{"compound": "TaCo2As2", "space_group": "P-3m1", "method": "MS0", "N(E) within ~0.2 eV of E_F [states/eV per atom]": 0.508}
{"compound": "MgHfZnGa", "space_group": "Pmmm", "system": "(010)-plane biaxial strain: +1.5%", "method": "HSE", "N(E) within ~0.2 eV of E_F [states/eV per atom]": 0.260, "mean Fermi velocity ⟨v_F⟩ [10⁵ m/s]": 7.528, "strain energy per atom [meV atom⁻¹]": 4.286, "half-trace of the in-plane stress tensor (compression negative) [GPa]": 2.544}
{"compound": "Hf2GaC", "space_group": "P6_3/mmc", "method": "r²SCAN", "N(E) within ~0.2 eV of E_F [states/eV per atom]": 0.271}
{"compound": "AuNiSn", "space_group": "P4/nmm", "system": "fixed CuNiSn cell", "method": "r²SCAN", "N(E) within ~0.2 eV of E_F [states/eV per atom]": 0.528, "free-carrier plasma energy averaged over all directions [eV]": 6.987, "in-plane Drude plasma frequency [eV]": 6.867, "Drude plasma energy ħω_p along the c axis [eV]": 7.221, "direction-averaged resistivity scaling figure of merit (ρ_0λ) [10⁻¹⁶ Ω m²]": 8.059, "ρ_0λ within the basal plane [10⁻¹⁶ Ω m²]": 7.886}
{"compound": "CuAl3", "space_group": "Pm-3n", "method": "HSE", "N(E) within ~0.2 eV of E_F [states/eV per atom]": 0.350}
{"compound": "Mn4SSe3", "space_group": "Cm", "system": "on the lattice of Zn4SSe3", "method": "GGA-PBEsol", "N(E) within ~0.2 eV of E_F [states/eV per atom]": 0.697, "spin polarization near the Fermi level [%]": -25.33, "maximum spin magnetic moment on a single atom [μB]": 4.010}
{"compound": "Fe3Ga", "space_group": "Immm", "system": "ε_[010] = +1%, uniaxial", "method": "DFT-LDA", "N(E) within ~0.2 eV of E_F [states/eV per atom]": 1.183, "mean Fermi velocity ⟨v_F⟩ [10⁵ m/s]": 1.859, "spin polarization near the Fermi level [%]": -4.83, "maximum spin magnetic moment on a single atom [μB]": 1.792, "strain energy per atom [meV atom⁻¹]": 0.285, "uniaxial stress (+ tensile, − compressive) [GPa]": 1.233, "observed": "unstrained Fe3Ga (Fm-3m): ordered moment = 1.7 μB (for Fe)"}
{"compound": "CuO", "space_group": "P4_2/mmc", "method": "MS-B86bl", "N(E) within ~0.2 eV of E_F [states/eV per atom]": 0.531, "mean Fermi velocity ⟨v_F⟩ [10⁵ m/s]": 3.114}
{"compound": "V2Nb4C3", "space_group": "P-3m1", "method": "vdW-DF3-opt1", "remark": "doubtful", "N(E) within ~0.2 eV of E_F [states/eV per atom]": 0.532}
{"compound": "TaRuPtNi", "space_group": "Pmmm", "method": "r²SCAN", "N(E) within ~0.2 eV of E_F [states/eV per atom]": 0.759, "mean Fermi velocity ⟨v_F⟩ [10⁵ m/s]": 2.837, "free-carrier plasma energy averaged over all directions [eV]": 4.285, "direction-averaged resistivity scaling figure of merit (ρ_0λ) [10⁻¹⁶ Ω m²]": 10.98}
{"compound": "hcp Ga", "method": "HSE", "N(E) within ~0.2 eV of E_F [states/eV per atom]": 0.365, "mean Fermi velocity ⟨v_F⟩ [10⁵ m/s]": 17.30}
{"compound": "Y2Au2Ga", "space_group": "Cmmm", "method": "GGA-PBEsol", "N(E) within ~0.2 eV of E_F [states/eV per atom]": 0.600}
{"compound": "NbMoSe2Te2", "space_group": "P3m1", "method": "rVV10", "remark": "doubtful: two programs disagree under rVV10", "N(E) within ~0.2 eV of E_F [states/eV per atom]": 0.432}
{"compound": "HfGaAl", "space_group": "Pmma", "method": "HSE", "N(E) within ~0.2 eV of E_F [states/eV per atom]": 0.356}
{"compound": "D022 HfAl3", "space_group": "I4/mmm", "method": "r2SCAN+rVV10", "N(E) within ~0.2 eV of E_F [states/eV per atom]": 0.298, "mean Fermi velocity ⟨v_F⟩ [10⁵ m/s]": 6.931}
{"compound": "YBaCuFeO5", "space_group": "P4mm", "method": "GGA-PBEsol", "remark": "not the ground state", "N(E) within ~0.2 eV of E_F [states/eV per atom]": 0.237, "spin polarization near the Fermi level [%]": -9.53, "maximum spin magnetic moment on a single atom [μB]": 3.226}